Calculated properties

At the r2SCAN level, Hf3GaN2 (space group Immm) shows a mean atomic volume of 14.2 Å3/atom. According to PBEsol, Ba3Sr2CdO6 (space group C2) (remark: doubtful) has an orientationally averaged effective hole mass (harmonic average) of 2.437 m_e. At the PBEsol level, Ga5N2P2As (space group Imm2) (+2% uniaxial strain along [010]) shows a mean atomic volume of 16.7 Å3/atom. According to PBEsol, CrZn6Ga6 (space group C2/m) has a mean atomic volume of 15.6 Å3/atom. According to SevenNet-l3i5 (machine-learned potential), ThTeF2 (space group Pmmn) (remark: doubtful: it relaxed to a cell whose proportions differ from the given one's by over 8%) has a lowest optical-branch frequency at the BZ center (negative for an imaginary mode) of 44.78 cm⁻¹. According to LDA, BaSrHf2O6 (space group R3m) (remark: doubtful: it includes the strain energy of another functional's geometry) has a ΔE_f of -3.69 eV per atom. According to PET-OMat-S (machine-learned potential), Pb6STe5 (space group C2/m) (-2% biaxial strain in the (010) plane) has a mean atomic volume of 33.2 Å3/atom. At the vdW-DF2 level, AgLi2IrH6 (space group P-3m1) shows a mean atomic volume of 11.7 Å3/atom. At the r2SCAN level, C12H8N2Te4 (space group P-1) (under 2 GPa) shows a DOS within ~0.4 eV of E_F of 0.081 states/eV per atom. According to r2SCAN, PbHf5C3Ge3 (space group P3m1) has a ΔE_f of -0.12 eV per atom. According to HSE06, C6H8Cl2N2Pd (space group P2/c) (+2% biaxial strain in the (010) plane, other dimensions held) has a theoretical energy gap of 2.95 eV. At the PBEsol level, Ca2BiTaO6 (space group C2/m) shows a ΔE_f of -2.58 eV per atom. At the BLYP level, Hf3SiC (space group Cmcm) (-0.8% isotropic strain within the (001) plane) shows a DOS within ~0.2 eV of E_F of 0.539 states/eV per atom. According to PBEsol+SOC, ZrTiCoIn (space group P4mm) has a DOS within ~0.2 eV of E_F of 1.000 states/eV per atom. According to r2SCAN, Pt3Al5 (space group Cmmm) has a crystal density of 10.27 g/cc, an average nearest-neighbour interatomic distance of 2.642 angstrom, a unit-cell parameter a of 7.369 angstrom, a b-axis lattice constant of 8.069 angstrom, a c lattice constant of 3.918 angstrom and a ⟨d⟩ from the Al site to its 12 NNs of 2.746 angstrom. At the HSE06 level, Pb2MnWO6 (space group P21/c) (remark: not the ground state; doubtful) shows an orientationally averaged effective hole mass (harmonic average) of 0.836 m_e. According to MEAM (force field), FeCoMn (space group Pnma) has a mean atomic volume of 11.6 Å3/atom. According to SOGGA, Mn3Co4Si (space group P4/mmm) has a mean atomic volume of 10.9 Å3/atom. According to PBEsol, Mg4S2SeTe (space group P4/mmm) has a theoretical min. direct gap of 1.653 eV. According to PBEsol, Ta3B4 (space group Immm) (-1.2% biaxial strain in the (001) plane) has a mean atomic volume of 10.0 Å3/atom. As measured, unstrained Ta3B4 (Immm) has a volume of 10.30 Å³/atom (diffraction). At the r2SCAN level, Zr4CuIn3 (space group P4/mmm) shows a ΔE_f of -0.35 eV per atom. According to PET-OMat-S (machine-learned potential), CrNi3S4 (space group P-43m) has a VRH shear modulus G of 26.88 GPa, a VRH-averaged elastic modulus E of 70.40 GPa, a C11 of 121.1 GPa, a C12 of 31.87 GPa, a C44 of 18.91 GPa and a Poisson's ratio (Voigt–Reuss–Hill average) of 0.310. According to HSE06, Ni5Al3 (space group P3m1) has a DOS within ~0.2 eV of E_F of 0.375 states/eV per atom, a DOS spin polarization near E_F of -23.91 % and a largest local spin magnetic moment μ_spin of 1.104 μB. According to HSE06+D3, C3H12GaN (space group R3m) (at 8 GPa) (remark: without LO-TO splitting) has a highest-frequency Γ mode without LO–TO splitting of 3184 cm⁻¹.